How well do first-principles methods describe NiPtF6 (R-3)?

Net moment
- calculated, AM05: 0.25 μB/atom
- calculated, PBE+U: 0.25 μB/atom
- calculated, LDA+U: 0.25 μB/atom
- calculated, DFT (LDA): 0.25 μB/atom
- calculated, B1WC: 0.25 μB/atom
- calculated, PBEsol+SOC: 0.248 μB/atom
- calculated, HISS: 0.25 μB/atom
- calculated, DFT-HSE06: 0.25 μB/atom
- calculated, LAK: 0.249 μB/atom
- calculated, optPBE-vdW: 0.25 μB/atom
- calculated, r2SCANh: 0.25 μB/atom
- calculated, DFT-PBEsol: 0.25 μB/atom
- calculated, DFT-PBE: 0.25 μB/atom
- calculated, DFT-r2SCAN: 0.25 μB/atom
- experiment: 0.136 μB (saturation moment per atom, LiSbF6 type, 4.2 K, magnetization vs 1/H)

Lattice constant a
- calculated, DFT-r2SCAN: 4.915 Å
- calculated, DFT-HSE06: 5.054 Å
- calculated, DFT-PBEsol: 4.913 Å
- calculated, DFT-PBE: 5.073 Å
- calculated, DFT (LDA): 4.763 Å
- experiment: 4.93 Å (diffraction)
- experiment: 5.005 Å (X-ray diffraction)

Density
- calculated, DFT (LDA): 6.92 g/cm³
- calculated, r2SCAN+U: 6.38 g/cm³
- calculated, DFT-PBEsol: 6.461 g/cm³
- calculated, r2SCAN+rVV10: 6.62 g/cm³
- calculated, DFT-HSE06: 6.084 g/cm³
- calculated, DFT-PBE: 5.99 g/cm³
- calculated, DFT-r2SCAN: 6.42 g/cm³
- experiment: 6.35 g/cm³ (LiSbF6 type, powder)